Simulation summary

We ran r²SCAN on Cu6ZnGe [Pmm2] and found that its cell volume per atom is 12.1 Å³ per atom. When LaGeBO5 (P31) is measured, the volume is 12.23 Å³/atom (diffraction). When stillwellite-type LaGeBO5 [P3_121] is calculated with r²SCAN, the cell volume per atom is 12.2 Å³ per atom. When CaCd2As2 (P-3m1) is measured, the volume is 23.99 Å³/atom (diffraction). We ran r²SCAN on CaCd2As2 [P-3m1] and found that its cell volume per atom is 24.2 Å³ per atom. When MnGa2 [P-1] is calculated with r²SCAN, the cell volume per atom is 15.1 Å³ per atom. When TiW31 [Fm-3m] is calculated with r²SCAN, the cell volume per atom is 15.9 Å³ per atom. We ran r2SCAN+rVV10 on ScPd2Au [Pmmn] and found that its cell volume per atom is 16.3 Å³ per atom. We ran HSEsol on K16Bi7InCl40 [Cm] and found that its cell volume per atom is 26.8 Å³ per atom. We ran r²SCAN on FeRhSb4 [P-1] and found that its cell volume per atom is 21.7 Å³ per atom.